Calculated properties

Task: estimate the r2SCAN+D3(BJ)-ATM result for platinum sulfide (PtS2) in P-3m1 (biaxial ε∥ = +0.8%, (0001) plane) (remark: doubtful: it relaxed to a cell whose proportions differ from the given one's by over 8%).
Answer: volume 18.9 Å³/atom
As measured, unstrained PtS2 (P-3m1) has a volume of 18.26 Å³/atom (diffraction).

Task: estimate the GGA-PBEsol result for GeSi2C2Sn in P3m1 (biaxial ε∥ = +2.25%, (0001) plane) (remark: doubtful).
Answer: density of states within about 0.4 eV of the Fermi level 0.099 states/eV per atom

Task: estimate the PET-OMat-S (machine-learned potential) result for MgZn3Se2Te2 in P3m1 (biaxial ε∥ = +0.8%, (0001) plane).
Answer: energy relative to the unstrained cell 0.972 meV/atom and mean in-plane stress, positive in tension 0.696 GPa

Q: What does HSE give for gallium aluminum nitride (GaAl2N3) in P3m1 (ordered P3m1 structure with 17% unlike-atom pairs)?
A: The calculated smallest direct gap is 4.459 eV.
Experiment gives GaAl2N3 (alloy, P63mc) a band gap of 4.87 eV (film, optical transmittance and reflectance).

Q: What does PBEsol+D3 give for rock-salt CsF (+3% (001) biaxial strain, out-of-plane dimension fixed)?
A: The lowest optical phonon at the zone centre (negative if imaginary) is 107.5 cm⁻¹.

Q: What does PBE+D3(BJ) give for SnMgO2 in P4mm?
A: The mean electron effective mass is 0.51 m_e.

Q: What does GGA-PBEsol give for titanium niobium vanadium oxide (Ti2NbVO8) in Pmmm (+2% (100) biaxial strain, out-of-plane dimension fixed)?
A: The calculated band gap is 0.00 eV.

Q: What does PET-OMat-S (machine-learned potential) give for cadmium zinc telluride (Cd2ZnTe3) in P3m1 (biaxial ε∥ = -3.6%, (0001) plane)?
A: The energy relative to the unstrained cell is 20.31 meV/atom and the mean in-plane stress, positive in tension is -2.744 GPa.

Q: What does GGA-PBE give for titanium tungsten oxide (TiWO5) in Pm (at a pressure of 2.5 GPa)?
A: The hole mass (harmonic mean over directions) is 1.863 m_e.

Task: estimate the GGA-PBE result for cadmium platinum arsenide (CdPtAs2) in R3m.
Answer: density 7.546 g/cm³, mean distance to the nearest neighbour 2.466 Å, lattice constant a 4.190 Å, lattice constant c 19.86 Å and mean distance from the Cd site to its 4 nearest neighbours 2.664 Å

Q: What does GGA-PBEsol give for iron cobalt nickel boride (Fe2CoNiB4) in Pm ([100], [010] shear strain component = +2.4%)?
A: The mean distance to the nearest neighbour is 1.940 Å, the shortest distance from Co to its first shell of neighbours is 2.071 Å and the longest distance from Co to its first shell of neighbours is 2.128 Å.

Q: What does GGA-PBEsol give for Ca3Ag3PAs2 in P-6 (+2.4% (0001) biaxial strain, out-of-plane dimension fixed)?
A: The energy relative to the unstrained cell is 11.33 meV/atom and the mean in-plane stress, positive in tension is 3.558 GPa.

Q: What does GGA-PBEsol give for NbBSi2 in R3m (on the lattice of NbBGe2)?
A: The calculated band gap is 0.00 eV.

Q: What does DFT-LDA give for the Co-Al compound CoAl4 in C2/m (at a pressure of 10 GPa)?
A: The density of states within about 0.2 eV of the Fermi level is 0.397 states/eV per atom.

Q: What does GGA-PBE give for the Pt-Co-Ni compound PtCoNi2 in R3m?
A: The volume is 12.4 Å³/atom.

Q: What does DFT-LDA give for sodium indium cobalt oxide (Na3In2CoO6) in C2/m (remark: doubtful: it includes the strain energy of another functional's geometry)?
A: The formation energy is -1.78 eV/atom.

Task: estimate the r²SCAN result for Ge3SiC2 in P3m1.
Answer: volume 16.7 Å³/atom

Task: estimate the GGA-PBE result for Cu2GeTe3 in Cc.
Answer: density of states within about 0.4 eV of the Fermi level 0.321 states/eV per atom

Task: estimate the rSCAN result for the V-Ga compound VGa3 in Pm-3n (remark: not the ground state).
Answer: calculated band gap 0.00 eV

Task: estimate the LAK result for CdSb in Pbca (+1.5% biaxial strain in the (001) plane).
Answer: volume 32.6 Å³/atom
In experiments on unstrained CdSb (Pbca), the volume is 28.46 Å³/atom (diffraction).

Q: What does MACE-MPA-0 (machine-learned potential) give for hafnium niobium oxide (HfNb3O8) in Immm (biaxial ε∥ = -0.8%, (001) plane)?
A: The energy relative to the unstrained cell is 2.276 meV/atom and the mean in-plane stress, positive in tension is -3.782 GPa.

Task: estimate the PET-OMAD-S (machine-learned potential) result for the Pt-Cu compound PtCu3 in Pm-3m.
Answer: volume 12.3 Å³/atom

Task: estimate the MACE-MPA-0+D3(BJ) (machine-learned potential) result for SiO2 in C2 (-2% [010] uniaxial strain).
Answer: volume 17.1 Å³/atom
Experimentally, unstrained SiO2 (P3221) has a volume of 12.58 Å³/atom (298 K, diffraction).

Task: estimate the optB88-vdW result for vanadium manganese boride (VMnB2) in Amm2 (remark: doubtful: it includes the strain energy of another functional's geometry).
Answer: formation energy -0.58 eV/atom

Q: What does GGA-PBE give for InGa2Al5N8 in P-42m (-0.5% biaxial strain in the (001) plane)?
A: The energy relative to the unstrained cell is 0.508 meV/atom and the mean in-plane stress, positive in tension is -1.264 GPa.

Q: What does DFT-LDA give for Ga3As2Sb in I-4m2?
A: The bulk modulus is 66 GPa.

Task: estimate the r²SCAN result for tungsten oxide (WO3) in Cmcm (-1% [100] uniaxial strain) (remark: without LO-TO splitting).
Answer: highest zone-center phonon frequency 1008 cm-1

Q: What does GGA-PBEsol give for Zr4CN3 in R-3m?
A: The volume is 12.0 Å³/atom.

Task: estimate the GGA-PBEsol result for YScGaN3 in P3m1.
Answer: elastic Debye temperature 547.7 K

Q: What does DFT-LDA give for paraelectric LiNbO3?
A: The calculated smallest direct gap is 2.635 eV.
When LiNbO3 (R3c) is measured, the smallest direct gap is 4.0 eV (single crystal, 298 K, direct transition).

Task: estimate the GGA-PBE result for Ti2AlC MAX phase (at a pressure of 12 GPa).
Answer: volume 13.0 Å³/atom

Task: estimate the GGA-PBEsol result for Si4Ge5C in R3m.
Answer: volume 19.5 Å³/atom